orthorhombic SbZn, at 8 gigapascals; PET-OMat-S (machine-learned potential); cell volume per atom: 22.3 Å³ per atom [lab value: SbZn (Pbca) at ambient pressure: volume 24.41 Å³/atom (diffraction)]